Calculated properties

| formula | symmetry | case | experiment | method | calculated smallest direct gap [eV] |
|---|---|---|---|---|---|
| Ba3SnI8 | P3m1 | - | - | HSE06@PBE | 2.765 |
| GeSiO4 | P2_1 | - | - | TPSS | 4.053 |
| cubic HfO2 | Fm-3m | - | HfO2 (phase not stated): smallest direct gap 5.9 eV | PW91 | 3.843 |
| In6Se5S | - | sheet | - | HSE06 | 2.416 |
| PbHfO2S | P4/mmm | - | - | HSE06@PBE | 2.064 |
| beta-Si3N4 | - | relaxed from P63/m | Si3N4 (γ, spinel, Fd-3m): band gap 5.05 eV | RPBE+D3 | 4.556 |
| Ga2S2Te | I4_1md | -3.6% (001) biaxial strain | - | r2SCAN+rVV10 | 2.182 |
| SnSi7 | I-42m | - | - | HSE06@PBE | 1.173 |
| SnZnSe2 | P-6m2 | - | - | HSEsol | 0.824 |
| cubic SnHfO3 | - | - | - | TPSS | 1.756 |
| Ta2O5 | Cmmm | +2% biaxial strain in (100), no Poisson relaxation | unstrained Ta2O5 (Amm2): band gap 4.0 eV (powder, diffuse reflectance) | HSE06@PBE | 4.410 |
| CsPbCl2I | Pmmm | - | - | HSE06@PBE | 3.670 |
| SiO2 | Pna2_1 | +1.5% axial strain in the [001] direction | unstrained SiO2 (P42/mnm): optical gap 8.75 eV (single crystal, 290 K, optical absorption threshold) | PBE | 5.557 |
| Mn4SeTe3 | P4mm | -0.5% biaxial strain in the (001) plane | - | rev-vdW-DF2 | 0.524 |
| Pb4SeSTe2 | P2/m | - | - | WC | 0.375 |
| LaYO3 | Cm | -1% (001) biaxial strain | - | LDA | 3.581 |
| SrCd4S5 | R-3m | - | - | LDA | 0.641 |
| CdZnSSe | P3m1 | +2.4% (0001) biaxial strain | Cd0.5Zn0.5S0.5Se0.5 (wurtzite, P63mc): band gap 2.43 eV (film, 300 K, optical transmission) | HSE06@PBE | 1.971 |
| ScGe2SbTe5 | P3m1 | - | - | LDA | 0.436 |
| Li4Cl3Br | C2/m | +3% biaxial strain in (001), no Poisson relaxation | - | HSE06@PBE | 6.573 |
| CsSrCl3 | P1 | +2.25% shear strain between [100] and [010] | - | HSE06@PBE | 6.428 |
| AlGaO3 | R3c | +1% axial strain along [0001] at fixed cross-section | AlGaO3 (alloy, R-3c): band gap 6.45 eV (film, XPS energy-loss onset) | HSE06@PBE | 5.630 |
| GaAs | - | constrained to the GaP lattice | unstrained GaAs (sphalerite, F-43m): band gap 1.43 eV (at Γ) | PBEsol0 | 2.467 |
| InGaAl2N4 | Cm | +2.4% axial strain in the [010] direction | - | LDA | 1.942 |
| PbZn2S2Se | P3m1 | - | - | PBE | 0.920 |
| TiSiC2 | R3m | +0.8% axial strain in the [0001] direction | - | PBE | 1.357 |
| CdHgIn2Al2O8 | Pm | -1.6% (001) biaxial strain | - | PBEsol | 0.431 |
| InAlN2 | Pmn2_1 | - | Al0.5In0.5N (alloy, wurtzite, P63mc): optical gap 2.56 eV (film, sputtered on sapphire, degenerate n-type 10^20-10^21 cm-3, Burstein-Moss shifted) | SCAN | 1.448 |
| CdZnSeTe | R3m | - | - | PBE+SOC | 0.392 |
| Sc2TaNbO8 | I-4 | -3% biaxial strain in (001), no Poisson relaxation | - | PBE0 | 6.303 |
| PbCdS2 | R-3m | - | - | r2SCAN0 | 2.582 |
| wurtzite AlP | P6_3mc | - | AlP (F-43m): smallest direct gap 3.6 eV (298 K, at zone centre) | GW (G0W0@PBE) | 3.330 |